HSE06 predicts that MgO (#225) has a calculated electronic band gap of 6.61 eV. Experiment gives MgO (Fm-3m) a band gap of 7.7 eV (direct, optical).
HSE06 gives SrPb₄Te₅ (#139) a calculated electronic band gap of 1.45 eV.
HSE06 predicts that Zn₄Sn₂SeS₃Cl₈ (#6) has a calculated electronic band gap of 2.11 eV.
HSE06 gives Sr₂GaTaO₆ (#87) a calculated electronic band gap of 5.69 eV.
HSE06 predicts that Cs2Cd5SnSe8 (P-42m) has a calculated electronic band gap of 0.71 eV.
HSE06 predicts that TiGe3O8 (Pmmm) has a calculated electronic band gap of 3.14 eV.
HSE06 gives HfGeBr₆ (#146) a calculated electronic band gap of 3.72 eV.
HSE06 predicts that SiS₂ (#217) has a calculated electronic band gap of 4.49 eV.
r2SCAN gives Hf₃TiNi₂ (#227) a calculated electronic band gap of 0.00 eV.
r2SCAN gives NiHf₆N₄ (#63) a calculated electronic band gap of 0.00 eV.
DD-r2SCANH with spin-orbit coupling gives half-Heusler TaFeSb a calculated electronic band gap of 1.31 eV. When it is measured, the band gap is 0.53 eV (room-temperature FTIR reflectance).
HSE06 predicts that Ba₃CaRu₂O₉ (#194) has a calculated electronic band gap of 2.74 eV.
r2SCAN predicts that V₂BeSi₃ (#20) has a calculated electronic band gap of 0.00 eV.
G0W0 with spin-orbit coupling predicts that RbBa₂SiO₄F (#140) has a calculated electronic band gap of 7.17 eV.
r2SCAN predicts that TiV₂ (#191) has a calculated electronic band gap of 0.00 eV.
HSE06 gives Bi₄Ta₂O₁₁ (#2) a calculated electronic band gap of 4.10 eV.